DFT results

Task: estimate the r²SCAN result for MnPd<sub>2</sub>As (manganese palladium arsenide) (space group Fm-3m).
Answer: mass density 9.30 g/cm^3, E<sub>hull</sub> (compound itself excluded from the hull) 105 meV/atom, cohesive energy (E<sub>coh</sub>) 3.93 eV/atom and density of states at the Fermi level 0.39 per eV per atom

Task: estimate the isotropic Eliashberg theory in PBEsol result for Ba<sub>2</sub>CuSi (barium copper silicide) (space group P6<sub>3</sub>/mmc).
Answer: superconducting T<sub>c</sub> within the isotropic approximation to Eliashberg theory 1.4 K

Q: What does Slack's formula on r2SCAN's elastic constants give for CaSc<sub>2</sub>S<sub>4</sub> (calcium scandium sulfide) (space group C2/m)?
A: The κ<sub>lat</sub> at 300 K from Slack's equation is 6.1 W m-1 K-1.

Task: estimate the r2SCAN+rVV10 result for Ca<sub>2</sub>Zn<sub>2</sub>I (calcium zinc iodide) (space group P6<sub>3</sub>/mmc).
Answer: enthalpy of formation -0.76 eV/atom

Task: estimate the r²SCAN result for CuAl<sub>2</sub> intermetallic (space group P-62m).
Answer: mass density 4.57 g/cm^3, cohesive energy (E<sub>coh</sub>) 3.80 eV/atom and density of states at the Fermi level 0.32 per eV per atom
In experiments on CuAl2 (θ, I4/mcm), the density is 4.27 g/cm³.

Q: What does r²SCAN give for Pd<sub>5</sub>InGe (palladium indium germanide) (space group P4/nmm)?
A: The mass density is 10.59 g/cm^3, the E<sub>hull</sub> (compound itself excluded from the hull) is 18 meV/atom, the cohesive energy (E<sub>coh</sub>) is 4.33 eV/atom and the density of states at the Fermi level is 0.34 per eV per atom.

Task: estimate the r²SCAN result for Cd2P2Se6 (space group P-31m).
Answer: m*<sub>DOS</sub>,e 0.23 m_0, electron effective mass in the lightest direction 0.16 m_0, m*<sub>e</sub> along the heaviest axis 0.49 m_0, vertical energy gap from the conduction band edge to the next band up 1.07 eV, hole DOS mass 1.13 m_0 and lowest hole effective mass in any crystal direction 0.52 m_0

Task: estimate the optB86b-vdW result for TiOI<sub>2</sub> (space group Imm2).
Answer: cell volume per atom 26.0 Å3/atom

Task: estimate the r2SCAN+rVV10 result for Li<sub>3</sub>BN<sub>2</sub> (space group I4/mmm).
Answer: enthalpy of formation -0.81 eV/atom
In experiments on Li3BN2 (P42/mnm), the formation enthalpy is -534.5 kJ/mol (high-temperature oxide melt drop solution calorimetry).

Task: estimate the HSE06 result for Ge<sub>5</sub>Sb<sub>2</sub>Se<sub>8</sub> (space group Cm).
Answer: theoretical minimum vertical gap between the valence and conduction bands 0.52 eV

Task: estimate the a calculation of effective masses (r2SCAN on HSE06+D3's structure, without spin-orbit coupling) result for YMgCI (space group P-3m1).
Answer: electron effective mass in the lightest direction 0.73 m_0, m*<sub>e</sub> along the heaviest axis 15.47 m_0, m*<sub>DOS</sub>,e 4.55 m_0, vertical energy gap from the conduction band edge to the next band up 0.08 eV, smallest splitting between the lowest and next conduction bands near the conduction band minimum 0.07 eV and mean hole effective mass m<sub>h</sub>* 0.62 m_0

Task: estimate the r²SCAN result for La<sub>13</sub>Sc<sub>11</sub>O<sub>36</sub> (lanthanum scandium oxide) (space group P-1).
Answer: mass density 5.83 g/cm^3, E<sub>hull</sub> (compound itself excluded from the hull) 27 meV/atom and cohesive energy (E<sub>coh</sub>) 7.09 eV/atom

Task: estimate the r2SCAN+rVV10 result for NaLi(N<sub>3</sub>)<sub>2</sub> (space group C2/m).
Answer: rigidity modulus 13 GPa and Young's modulus (Y) 34.8 GPa

Task: estimate the PBEsol, for the best-conducting or the mean polarisation result for fluorite-type AuAl<sub>2</sub> (wavelength: 633, thickness: 10).
Answer: E<sub>pl</sub> of the lowest plasmon mode (best-conducting or average polarization) 2.02 eV

Q: What does isotropic Eliashberg theory in r2SCAN give for 1H-CaAlSi (space group P-6m2)?
A: The r2SCAN-based critical temperature within the isotropic Migdal–Eliashberg formalism is 5.2 K.
As measured, it has a superconducting temperature of 6.5 K (by susceptibility, resistivity and heat capacity, on a single crystal).

Q: What does GGA-PBEsol give for AcAl<sub>2</sub>Si<sub>2</sub> (actinium aluminum silicide) (space group I4/mmm)?
A: The cell volume per atom is 20.0 Å3/atom.

Task: estimate the r2SCAN+U result for LiInMo3O8 (space group P3m1).
Answer: four-phonon scattering fraction for heat-carrying modes at 300 K from the Boltzmann transport equation with r2SCAN+U 3 %, largest principal value of the r2SCAN+U BTE lattice thermal conductivity tensor at 300 K 18.59 W m-1 K-1, MFP above which phonons contribute half of κ<sub>L</sub> at 300 K from the Boltzmann transport equation with r²SCAN+U 71.1 nm and average κ<sub>L</sub> at 300 K without isotope scattering (r2SCAN+U, phonon BTE) 16.26 W m-1 K-1

Task: estimate the r2SCAN+rVV10 result for UVO<sub>5</sub> (uranium vanadium oxide) (space group Pbcm).
Answer: theoretical VBM–CBM gap 0.00 eV

Q: What does a relaxation time of 10 fs in r2SCAN give for CuZnPS<sub>4</sub> (space group I-4) (temperature: 300, doping: 19)?
A: The n-type PF_max (300 K, τ = 10 fs) is 13.8 μW/(cm K²) and the maximum p-type power factor at 300 K (τ = 10 fs) is 10.3 μW/(cm K²).

Task: estimate the HSE06 result for Sc<sub>2</sub>Br<sub>3</sub>Cl<sub>3</sub> (space group R3).
Answer: theoretical minimum vertical gap between the valence and conduction bands 4.68 eV

Task: estimate the r2SCAN+rVV10 result for ZrOF2·3H2O (space group Cmcm).
Answer: enthalpy of formation -1.92 eV/atom

Q: What does r²SCAN give for CsTlF2 (space group R-3m)?
A: The enthalpy of formation is -2.33 eV/atom.

Q: What does HSE06 give for Sr(NH<sub>2</sub>)<sub>2</sub> (space group I4<sub>1</sub>/amd)?
A: The theoretical VBM–CBM gap is 3.76 eV.

Task: estimate the HSE06 result for Rb<sub>2</sub>Ti<sub>6</sub>O<sub>13</sub> (rubidium titanium oxide) (space group C2/m).
Answer: ε(0) 15.4